DFT results

orthorhombic strontium scandium silver selenide (SrScAgSe$_{3}$) (Cmcm, #63); HSE06; energy of formation -1.57 eV/atom
Hg2SnGeSb4 (I-4); SevenNet-0 (machine-learned potential); bulk modulus 36 GPa
ScAlO3 (P21/m); LDA; volume 11.5 Å³/atom; vs experiment: ScAlO3 (Pnma): volume 9.30 Å³/atom (283 K, diffraction)
tetragonal KH$_{4}$WNS$_{4}$ (I-4, #82); G0W0+BSE; binding energy of the lowest direct exciton 1.354 eV; energy of the lowest bright exciton 2.978 eV
tetragonal V-Pd-Pt compound VPd$_{2}$Pt (P4/mmm, #123), -1.6% biaxial strain in the (100) plane; PBEsol; net moment 0.30 μB/atom
rhombohedral magnesium cadmium zinc oxide (MgCdZnO$_{3}$) (R3m, #160); HSEsol; calculated band gap 2.00 eV
AlB2N3 (P3m1), +1% biaxial strain in the (11-20) plane; PET-OMAD-S (machine-learned potential); volume 7.5 Å³/atom
tetragonal Rb$_{2}$CsTeH (P4/mmm, #123); HSE06; calculated smallest direct gap 3.128 eV
tetragonal indium gallium aluminum phosphide (InGa$_{2}$AlP$_{4}$) (P-42m, #111), +1% biaxial strain in the (001) plane; r2SCAN; energy relative to the unstrained cell 1.700 meV/atom; mean in-plane stress, positive in tension 1.290 GPa
monoclinic TiW$_{2}$CN$_{2}$ (Cm, #8); HSE06; volume 9.9 Å³/atom
TaNb3VN5 (P3m1); PBEsol; calculated band gap 0.00 eV
monoclinic GaAl$_{5}$P$_{5}$As (Cm, #8), at 3 GPa; r2SCAN; static permittivity 9.8
In5P4Sb (Imm2); r2SCAN; lowest optical phonon at the zone centre (negative if imaginary) 43.00 cm⁻¹; mean lattice thermal conductivity at 300 K 17.30 W/(m K); mean lattice thermal conductivity at 300 K with a single isotope of each element 17.39 W/(m K)
tetragonal MgZnGe$_{2}$As$_{4}$ (I-4, #82); LDA; energy of formation -0.14 eV/atom
CsLiAg2Br4 (I222); PBEsol; mean electronic relative permittivity 3.659; long-wavelength refractive index (mean over directions) 1.913
rhombohedral strontium bismuth oxide (SrBi$_{2}$O$_{4}$) (R-3m, #166), +4.5% uniaxial strain along [11-20], other dimensions held; r2SCAN+D3(BJ); calculated band gap 2.62 eV